Computed values

Hg₂Nb₂O₇ pyrochlore by r2SCAN+rVV10 => total magnetic moment per atom 0.00 μB/atom
niobium nitride Nb₇N₉ in P3₁21 by r2SCAN => total magnetic moment per atom 0.00 μB/atom
intermetallic Rh₂Pd₆ZnIn₇ in P4/mmm by r2SCAN+rVV10 => total magnetic moment per atom 0.00 μB/atom
palladium vanadium molybdenum nitride Pd₄V₃Mo₄N₅ in P6̄m2 by r2SCAN => total magnetic moment per atom 0.00 μB/atom
SrCu2O2 in I41/amd by B3LYP => total magnetic moment per atom 0.00 μB/atom
intermetallic Au₄Ga₃Sn₃ in P3m1 by r2SCAN => total magnetic moment per atom 0.00 μB/atom
LiMnSb₃O₁₀ in P4₂nm by r2SCAN+U => total magnetic moment per atom 0.00 μB/atom
titanium silicide TiSi in P2₁ by r2SCAN => total magnetic moment per atom 0.00 μB/atom
CaSc8In22TcS48 in R3 by r2SCAN (remark: the magnetic order is undecided) => total magnetic moment per atom 0.04 μB/atom
Cs2YCuP2 in P-4m2 by r2SCAN+rVV10 => total magnetic moment per atom 0.00 μB/atom
barium manganese oxide BaMn₃O₄ in Cccm by r2SCAN => total magnetic moment per atom 0.00 μB/atom
rubidium titanium niobium oxide Rb₄TiNb₁₈O₄₉ in Immm by r2SCAN => total magnetic moment per atom 0.00 μB/atom
intermetallic Mg₃Cu₂ in P4/mbm by r2SCAN => total magnetic moment per atom 0.00 μB/atom
Ba₂GeSe₃ in P3₁ by r2SCAN => total magnetic moment per atom 0.00 μB/atom
Al₁₇O₂₄(AsO₄) in R3 by r2SCAN => total magnetic moment per atom 0.00 μB/atom
Ba₂Zr₁₀Sb₂N₅ in I4̄m2 by r2SCAN => total magnetic moment per atom 0.00 μB/atom
sodium aluminum selenide NaAlSe₂ in Pna2₁ by r2SCAN => total magnetic moment per atom 0.00 μB/atom
yttrium tungsten nitride YWN₃ in Ia3̄ by r2SCAN => total magnetic moment per atom 0.00 μB/atom
Al₃SbTe₃ in Pc by r2SCAN+rVV10 => total magnetic moment per atom 0.00 μB/atom
titanium oxide Ti₂O₃ in Immm by HSE06 => total magnetic moment per atom 0.00 μB/atom
intermetallic CoNi₃ in R3̄m by r2SCAN => total magnetic moment per atom 1.02 μB/atom; vs experiment: CoNi3 (alloy, Fm-3m): saturation moment per atom 0.9625 μB (magnetic induction)
NaBiNiWO₆ in P2₁ by r2SCANh => total magnetic moment per atom 0.00 μB/atom
MgAs₂O₆ in C2/c by r2SCAN => total magnetic moment per atom 0.00 μB/atom
SrScGe in I4/mmm by r2SCAN => total magnetic moment per atom 0.00 μB/atom
Sr2Sn in Pnma by r2SCAN+rVV10 => total magnetic moment per atom 0.00 μB/atom
magnesium chromium selenide MgCr₃Se₄ in I4/mmm by r2SCAN (remark: the magnetic order is undecided) => total magnetic moment per atom 0.52 μB/atom
MgIn₂Se₂S₂ in Imma by r2SCAN+rVV10 => total magnetic moment per atom 0.00 μB/atom
barium platinum gold oxide Ba₂₃Pt₁₁Au₂O₃₆ in Pm by r2SCAN => total magnetic moment per atom 0.00 μB/atom
ThAgPO in R3̄m by r2SCAN => total magnetic moment per atom 0.00 μB/atom
Zr4InC2 in P63/mmc by r2SCAN => total magnetic moment per atom 0.00 μB/atom
neodymium silver oxide NdAgO₂ in R3̄m by r2SCAN (remark: 4f moments left out) => total magnetic moment per atom 0.00 μB/atom
half-Heusler HfNiSn in F-43m by r2SCANh => total magnetic moment per atom 0.00 μB/atom